First-principles data

We ran HSE06 on RhRuMoSi (I4/mmm) and found that its enthalpy of formation is -0.6 eV atom⁻¹.

When Al2InP3 (P6322) is calculated with PBEsol+D3(BJ), the mean atomic volume is 17 Å³ per atom.

When cesium hexafluoroosmate(V) (R-3m) is calculated with LDA, the maximum local spin moment is 2.018 μ_B.

Experiment gives unstrained ZnTiO3 (R-3) a static permittivity of 21 (ceramic, at microwave frequency). When LiNbO3-type ZnTiO3 (R3c) (+1.6% uniaxial strain along [1-100], other dimensions held) is calculated with r2SCAN, the total (electronic + ionic) dielectric constant is 35.

When ZnHf2N (R-3m) (biaxially strained by +1.2% in the (0001) plane) is calculated with r2SCAN, the lattice parameter a is 3.253 Å, the c-axis length is 20.42 Å, the calculated density is 11.62 g cm⁻³, the average nearest-neighbor distance is 2.403 Å, the shortest N–neighbor distance in the first coordination shell is 2.248 Å and the distance from nitrogen to the furthest atom in its first coordination sphere is 2.248 Å.

We ran HSE06 on Tl2CaGeSe4 (I-42m) and found that its enthalpy of formation is -0.8 eV atom⁻¹.

When TiGe2 (Fddd) is measured, the volume is 15.97 Å³/atom (diffraction). When C54 titanium digermanide (Fddd) is calculated with PBEsol, the mean atomic volume is 15 Å³ per atom.

When Pb3BaSe4 (Cmmm) is calculated with PBEsol, the Hill-averaged shear modulus G_H is 25.41 GPa, the VRH-averaged elastic modulus E is 65.16 GPa, the polycrystalline Poisson's ratio ν (Hill average) is 0.282, the v_L (polycrystal) is 3.361 km/s and the v_t (polycrystal) is 1.851 km/s.

When BAl3P3Sb (P3m1) is calculated with MACE-MPA-0 (machine-learned potential), the compression modulus is 79 GPa.

When AgNiMg2 (P4/mmm) is calculated with SevenNet-0 (machine-learned potential), the enthalpy of formation is -0.2 eV atom⁻¹.

When Ca6S5Te (C2/m) is calculated with PBEsol, the theoretical band gap is 1.8 eV.

When WC-type vanadium nitride is calculated with r2SCAN, the ρ_0λ along c is 79.28 10⁻¹⁶ Ω m².

When Li2TlSbO4 (I-42m) (on the lattice of Li2TlAsO4) is calculated with GAM (remark: without LO-TO splitting), the maximum zone-center phonon frequency (no LO-TO splitting) is 714 cm^-1.

We ran HSE06 on Sr2Zn3HgAl4 (Amm2) and found that its density of states within about 0.4 eV of the Fermi energy is 0.309 states/eV per atom, its highest Γ-point phonon frequency of the simulation cell is 256.4 cm^-1 and its E_mix (ref. SrZn2Al2 and SrHg2Al2, both I4/mmm) is -7.349 meV/atom.

We ran PBEsol on ZrPbK2Te4 (P2/m) and found that its enthalpy of formation is -0.8 eV atom⁻¹.

We ran HSE06+D3(BJ) on Mo3ZrS5Te3 (P3m1) (remark: without LO-TO splitting) and found that its maximum zone-center phonon frequency (no LO-TO splitting) is 472 cm^-1.

We ran r2SCAN+rVV10 on AlB4N5 (R3m) and found that its harmonic average of the effective mass of holes over crystal directions is 0.929 m_0.

When Y2PBi (P4/nmm) is calculated with PBEsol (remark: without LO-TO splitting), the maximum zone-center phonon frequency (no LO-TO splitting) is 343 cm^-1.

When HgPbSSe (P63mc) is calculated with HSE06, the calculated density is 6.658 g cm⁻³, the average nearest-neighbor distance is 2.684 Å, the lattice parameter a is 4.227 Å, the c-axis length is 16.72 Å and the average distance from the Pb site to its 4 nearest neighbors is 2.979 Å.

We ran r2SCAN on orthorhombic bismuth metasilicate (Cmc2_1) (strained +3.6% in shear between [001] and [010]) and found that its minimum optical phonon frequency ω_min at the Γ point (imaginary modes negative) is 58.19 cm^-1, its mean electronic dielectric constant ε_∞ is 4.545 and its directionally averaged long-wavelength refractive index is 2.132.

When cobalt distannide (I4/mcm) is calculated with PBEsol, the density of states within about 0.4 eV of the Fermi energy is 0.563 states/eV per atom, the isotropically averaged Drude plasma energy is 4.532 eV, the in-plane Drude plasma frequency is 4.892 eV, the ω_p ∥ c is 3.708 eV, the ρ × λ (directional average) is 13.87 10⁻¹⁶ Ω m² and the resistivity–mean free path product in the basal plane is 12.08 10⁻¹⁶ Ω m².

When AlGa5NP5 (Cm) is calculated with r2SCAN, the calculated density is 4.033 g cm⁻³, the average nearest-neighbor distance is 2.225 Å, the lattice parameter a is 19.45 Å, the lattice parameter b is 3.758 Å, the c-axis length is 6.505 Å and the lattice parameter β (conventional cell) is 109.5 deg.

When Hf4C (Pm-3m) is calculated with MACE-MPA-0 (machine-learned potential) (remark: without LO-TO splitting), the maximum zone-center phonon frequency (no LO-TO splitting) is 422 cm^-1.

When In2Au2Sb (P-3m1) (-1.5% strain applied along the [11-20] axis) is calculated with HSE06 (remark: doubtful: the k-mesh, or the interpolation on it, may be too coarse), the strain energy E_s is -0.970 meV/atom and the stress along the uniaxial loading direction (positive for tension) is 0.511 GPa.